* V<sub>2</sub>SSe<sub>2</sub>Te (space group P3m1): LDA (remark: doubtful) cell volume per atom 19 Å³/atom
* HgCd<sub>2</sub>Zn<sub>3</sub>Te<sub>6</sub> (space group P3m1): PET-OMat-S (machine-learned potential) (remark: without LO-TO splitting) highest optical phonon frequency at Γ 178 cm^-1
* MgSbAs (space group Pna21): optPBE-vdW formation enthalpy -0.2 eV per atom
* Nb<sub>3</sub>WO<sub>6</sub> (space group R3): HSE12 DOS near E<sub>F</sub> (about ±0.4 eV) 0.412 states/eV per atom
* Pb<sub>3</sub>CdSnS<sub>5</sub> (space group R3m), +0.5% [0001] uniaxial strain: HSE06 minimum optical phonon frequency ω<sub>min</sub> at the Γ point (imaginary modes negative) 23.56 cm^-1
* MgHfPtZn (space group F-43m), at 15 GPa: SevenNet-l3i5 (machine-learned potential) cell volume per atom 16 Å³/atom
* TiS<sub>3</sub> (space group Cmcm), (010) in-plane biaxial strain of +1.5%, no out-of-plane cell relaxation: PET-MAD-S 1.6+D3(BJ) (machine-learned potential) (remark: without LO-TO splitting) highest optical phonon frequency at Γ 573 cm^-1; vs experiment: unstrained TiS3 (P21/m): highest zone-centre phonon = 559 cm⁻¹ (Ag diatomic S-S stretch, Raman)
* Mg<sub>2</sub>GeO<sub>4</sub> (space group Imma), +2% [001] uniaxial strain: HSE06 (remark: without LO-TO splitting) highest optical phonon frequency at Γ 808 cm^-1; vs experiment: unstrained Mg2GeO4 (Fd-3m): highest zone-centre phonon = 777 cm⁻¹ (powder, Raman)
* CdCu<sub>2</sub>Zn<sub>2</sub>Se<sub>5</sub> (space group R3m): PBEsol (remark: without LO-TO splitting) highest optical phonon frequency at Γ 217 cm^-1
* ordered YTe<sub>0.5</sub>S<sub>0.5</sub> (space group R3m): LDA (remark: doubtful: the average over energy may be far from the value at the Fermi level itself, and can even change the other way) DOS near E<sub>F</sub> (about ±0.2 eV) 0.191 states/eV per atom
* Au<sub>2</sub>Cu (space group I4/mcm): MS-PBEl (remark: doubtful: it includes the strain energy of another functional's geometry) formation enthalpy 0.0 eV per atom
* KHF2 (space group R-3m): LDA direction-averaged optical dielectric constant 1.726, isotropically averaged refractive index n(λ → ∞) 1.314, birefringence Δn (n<sub>e</sub> − n<sub>o</sub>) 0.042; vs experiment: KHF2 (I4/mcm): refractive index = 1.354 (single crystal, at 589 nm, in the basal plane)